Simulation summary

- 1T-SnSSe, +1.2% uniaxial strain along [11-20]: DFT-HSE06 calculated min. direct gap 1.923 eV
- cubic ReO₃, started as R-3c: DFT-r2SCAN V/N 13.1 Å³ per atom; vs measured: volume 13.02 Å³/atom (diffraction)
- Ni6As2P [P-6], +2.25% biaxial strain in the (0001) plane: r²SCAN+rVV10 (remark: doubtful: the k-mesh, or the interpolation on it, may be too coarse) electronic DOS in a window of about ±0.2 eV centered on the Fermi energy 0.614 states/eV per atom
- CaZrC4 [P-1], +3.6% biaxial strain in the (001) plane: DFT-PBEsol cell parameter a 3.642 Å, b 4.056 Å, lattice parameter c 6.214 Å, calculated density 3.800 g/cm3, ⟨dNN⟩ 1.666 Å, shortest Zr–neighbor distance in the first coordination shell 2.284 Å
- orthorhombic ScTaAl₂As₂ [F222]: DFT-PBEsol calculated density 7.133 g/cm3, ⟨dNN⟩ 2.682 Å, cell parameter a 5.044 Å, b 8.752 Å, lattice parameter c 9.064 Å, average distance from the Al site to its 10 nearest neighbors 2.823 Å
- orthorhombic perovskite BaTiO₃: PET-MAD-S 1.6+D3(BJ) (machine-learned potential) V/N 12.8 Å³ per atom; vs measured: volume 12.85 Å³/atom (diffraction)
- hexagonal ordered W₀.₂₅Mo₀.₇₅C [P6₃/mmc], +2.4% biaxial strain in the (0001) plane: DFT (LDA) V/N 10.5 Å³ per atom
- trigonal ordered GaTe₀.₂₅Se₀.₂₅S₀.₅ [P3m1]: PBE+D3(BJ) me* 0.14 m₀
- SnO₂, two-dimensional structure: DFT-HSE06 calculated min. direct gap 4.618 eV
- trigonal ordered CdS₀.₂₅Se₀.₅Te₀.₂₅ [P3m1]: DFT-PBE ΔHf -0.56 eV/atom
- c-BN, -1% biaxial strain in the (001) plane: DFT-PBE calculated density 3.514 g/cm3, ⟨dNN⟩ 1.562 Å, shortest B–neighbor distance in the first coordination shell 1.562 Å, d_max from B to its first coordination shell 1.562 Å, (001) out-of-plane strain 0.434 %; vs measured: unstrained BN (cubic (borazon), F-43m): density 3.45 g/cm³ (single crystal)
- Ti₃C₂Si MAX phase: DFT-r2SCAN electronic DOS in a window of about ±0.4 eV centered on the Fermi energy 0.297 states/eV per atom